How well do first-principles methods describe shandite-type Rh3Pb2Se2?

Melting point. Experiment gives 1121 K (powder, DTA peak in sealed silica ampoule). Calculations give 1055 K with PBEsol and 1119 K with r²SCAN.

Lattice constant a. Measurements give 5.721 Å (293 K, X-ray diffraction) and 5.724 Å (X-ray diffraction). Calculations give 5.718 Å with PBEsol and 5.774 Å with r²SCAN.

Density. In the lab it is 10.63 g/cm³ (experimental density). Calculations give 10.39 g/cm³ with r²SCAN and 10.75 g/cm³ with PBEsol.

Lattice constant c. In the lab it is 14.44 Å (X-ray diffraction) and 14.434 Å (293 K, X-ray diffraction). Calculations give 14.39 Å with PBEsol and 14.62 Å with r²SCAN.